Compound & Space group & Case & observed & Theory & Remark & Result \\
\hline
ThCu$_{2}$ & P6/mmm, hexagonal & - & - & DFT-PBEsol & - & E$_{form}$ -0.18 eV atom⁻¹ \\
AlB$_{5}$N$_{6}$ & P31m, trigonal & - & - & DFT (LDA) & doubtful: it includes the strain energy of another functional's geometry & alloy formation enthalpy from the P63mc parent compounds AlN and BN 132.4 meV/atom \\
Al$_{2}$NP & C222, orthorhombic & S replacing P (SP), ε$_{biaxial}$ = +0.8%, strain plane (110) in the ordered-cell basis, doping level 1/8 & - & DFT (r2SCAN) & - & ΔE$_{sub}$ -1.24 eV \\
HfWN2 & P-3m1 & - & - & SevenNet-0 (machine-learned potential) & - & bulk modulus 411 GPa \\
Fe$_{3}$CoB$_{2}$ & Fmm2, orthorhombic & Mn replacing Fe (MnFe) (next to 4 B, 3 Co and 8 Fe), 8.33% Mn doping, +1.6% biaxial strain in the (010) plane ({110} in the parent tetragonal cell) & - & DFT (r2SCAN) & - & density of electronic states g(E) within roughly 0.4 eV on either side of the Fermi level 0.559 states/eV per atom; spin polarisation of the electronic states near the Fermi level -36.55 %; cell spin magnetic moment 31.82 μB; largest atomic spin magnetic moment 2.452 μB \\
TaNbC2 & P4/mmm & - & - & DFT-PBEsol & - & density of electronic states g(E) within roughly 0.2 eV on either side of the Fermi level 0.329 states/eV per atom; mean Fermi speed 8.654 10⁵ m/s \\
CuZr$_{2}$ & C2/m, monoclinic & - & CuZr2 (I4/mmm): volume 19.33 Å³/atom (diffraction) & PET-OMat-S (machine-learned potential) & - & average volume per atom 19.4 Å^3/atom \\
Heusler NbRu$_{2}$Al & - & Ti replacing Nb (TiNb), substituted fraction x = 1/8 & - & DFT (r2SCAN) & - & ΔE$_{sub}$ -0.61 eV \\
NbS$_{2}$I$_{2}$ & - & 2D sheet & - & DFT-PBEsol & - & electron affinity (EA) 4.01 eV \\
NiZn & - & (110)-oriented slab, thickness ~12 Å, Ag replacing the outermost Zn atoms & - & DFT-PBE & - & average nearest-neighbor distance ⟨d$_{NN}$⟩ 2.493 Å; height difference Δz between the highest and lowest atoms 10.31 Å; nearest-neighbor distance between a substituted site and the rest of the film 2.589 Å \\
CoPd$_{2}$Ni & Pmm2, orthorhombic & - & - & MACE-MPA-0 (machine-learned potential) & - & bulk modulus 182 GPa \\
HfSeTe & - & 2D sheet & - & DFT-PBEsol & - & work function 4.80 eV \\
Pb$_{2}$Pt$_{2}$S$_{3}$Se$_{5}$ & - & 2D sheet & - & DFT-PBE & doubtful & electron affinity (EA) 5.14 eV \\
Ge3N4 & I-43d & neutral Ge vacancy, 28-atom cell & - & LAK & - & cell spin magnetic moment 4 μB; largest atomic spin magnetic moment 0.587 μB \\
BaSrZr$_{2}$O$_{6}$ & Cmmm, orthorhombic & - & - & DFT (r2SCAN) & - & electron band mass 0.53 mₑ \\
SnSi$_{2}$Ge$_{3}$ & P3m1, trigonal & - & - & DFT-PBE & - & density of electronic states g(E) within roughly 0.4 eV on either side of the Fermi level 0.084 states/eV per atom \\
NaSbO$_{2}$ & C2/c, monoclinic & - & - & MACE-MPA-0+D3(BJ) (machine-learned potential) & - & average volume per atom 15.1 Å^3/atom \\
AgCu$_{2}$Sn & Pmm2, orthorhombic & - & - & LAK & - & density of electronic states g(E) within roughly 0.4 eV on either side of the Fermi level 0.252 states/eV per atom \\
Pd$_{2}$LiBi & Fm$\bar{3}$m, cubic & (110) facet, 6.8 Å thick layer & - & DFT-PBEsol & - & average nearest-neighbor distance ⟨d$_{NN}$⟩ 2.654 Å; slab thickness between the outermost nuclei 4.903 Å; min. internuclear distance 2.502 Å \\
HfSnS2Se2 & Cm & sheet, 2 layers & - & PBE+D3(BJ) & - & average nearest-neighbor distance ⟨d$_{NN}$⟩ 2.581 Å; height difference Δz between the highest and lowest atoms 9.121 Å; mean spacing of neighbouring layers 6.014 Å \\
Sb$_{2}$STe$_{2}$ & P1, triclinic & neutral Te antisite on the S site (TeS) (site 1 of 3), 30-atom supercell, elemental reference states & - & r2SCAN+D3(BJ) & doubtful: it includes the strain energy of another functional's geometry & E$_{form}$ 0.29 eV \\
HfZrSn$_{2}$S$_{8}$ & Pm, monoclinic & 2D sheet, thickness 1 layer & - & rev-vdW-DF2 & - & electron affinity (EA) 5.53 eV \\
FeRh2Ni & P-6m2 & (11-20) surface, 5.2 Å film & - & DFT-PBEsol & doubtful & density of electronic states g(E) within roughly 0.2 eV on either side of the Fermi level 2.295 states/eV per atom \\
O3-type NaCrS$_{2}$ & - & - & - & HSEsol & - & calculated energy gap 2.27 eV \\